Computed values

Formula	Symmetry	System	Theory	Remark	Result	lab value
Ga2B2N3As	P3m1	-	HSE06	-	DOS near EF (about ±0.2 eV) 0.183 states/eV per atom	-
RbTaP2O8	C2/m, no. 12	-	PET-OMAD-S (machine-learned potential)	-	cell volume per atom 16 Å³ per atom	-
Ga2Se2Te	I41md	+1% biaxial strain in the (100) plane	MS-PBEl	-	computed Eg (direct) 1.911 eV	-
SrRuFeO6	P-31c	-1.5% biaxial strain in the (0001) plane	HSE06	-	out-of-plane strain normal to (0001) 1.487 %	-
Cs2UO2Cl4 (caesium uranyl chloride)	C2/m, no. 12	+1.5% biaxial strain in the (001) plane	r2SCAN	-	computed VBM–CBM gap 2.6 eV	-
C14H16N2O6	P-1, no. 2	at 4 GPa	LDA	-	computed Eg (direct) 1.733 eV	-
cubic antiperovskite Ca3GeO	-	-	PBEsol	-	cell volume per atom 20 Å³ per atom	volume = 21.14 Å³/atom (diffraction)
AgGa3AsPSe2	P2, no. 3	Pmm2 order	HSE06	-	cell volume per atom 23 Å³ per atom	-
TaW5Cr	Fmm2, no. 42	-	MACE-MPA-0 (machine-learned potential)	-	modulus of rigidity (Hill average) 132.1 GPa; Hill-averaged Young's modulus 350.7 GPa; Poisson's ratio from the Hill-averaged bulk and shear moduli 0.327; longitudinal acoustic velocity (polycrystalline average) 5.456 km s⁻¹; polycrystalline shear wave velocity 2.765 km s⁻¹; θD^el 367.6 K	-
Be2C (diberyllium carbide)	Fm-3m, no. 225	-	HSE06	-	cell volume per atom 7 Å³ per atom	volume = 6.77 Å³/atom (diffraction)
CrOs3Al2	Cmmm, no. 65	-	SOGGA11	doubtful	cell volume per atom 14 Å³ per atom	-
InSbS3Se	P1, no. 1	-	PBEsol	doubtful: it relaxed to a cell whose proportions differ from the given one's by over 8%	static εr 15	-
Fe2ZnSi	P4/mmm	+4.5% uniaxial strain along [001]	LDA	-	net spin moment 0.3 μ_B/atom	-
NaCu3S2	R-3m, no. 166	-	optB88-vdW	-	DOS near EF (about ±0.2 eV) 0.152 states/eV per atom	-
Sb4O2S2TeSe	P-1, no. 2	P-1 order with 67% unlike pairs	r2SCAN-L	doubtful: it includes the strain energy of another functional's geometry	heat of formation -0.6 eV/atom	-
Hf2RhCu3Al2	P3m1, no. 156	-	PET-OMat-S (machine-learned potential)	without LO-TO splitting	ω_max(Γ) 331 cm⁻¹	-
SnO (tin(II) oxide)	P-62m, no. 189	-	LDA	-	cell volume per atom 16 Å³ per atom	SnO (P4/nmm): volume = 17.46 Å³/atom (diffraction)
Hg4Zn2S3Te3	P3m1, no. 156	-	SOGGA	-	elastic constant C44 13.32 GPa; Poisson's ratio from the Hill-averaged bulk and shear moduli 0.360; longitudinal acoustic velocity (polycrystalline average) 3.265 km s⁻¹; polycrystalline shear wave velocity 1.527 km s⁻¹; θD^el 170.0 K	-
RuAl2	I4/mmm, no. 139	+1.5% biaxial strain in the (100) plane	SCAN	-	strain energy Es 6.314 meV/atom; average in-plane stress (tensile positive) 5.151 GPa	-
Zr5Ge	P-62m, no. 189	-	r2SCAN	-	DOS near EF (about ±0.2 eV) 0.896 states/eV per atom	-
BeMnSe2	I-42d, no. 122	-	LDA	doubtful	hole effective mass (harmonic mean over directions) 1.336 m_e	-
NaScAg2Cl6	R3, no. 146	at 6 GPa	r2SCAN	-	computed VBM–CBM gap 3.2 eV	-
Sr4MgSe5	I4/mmm, no. 139	-	TPSS	doubtful: it includes the strain energy of another functional's geometry	heat of formation -2.0 eV/atom	-
Pd3InSn2	P-6m2, no. 187	-	PBEsol	-	cell volume per atom 20 Å³ per atom	-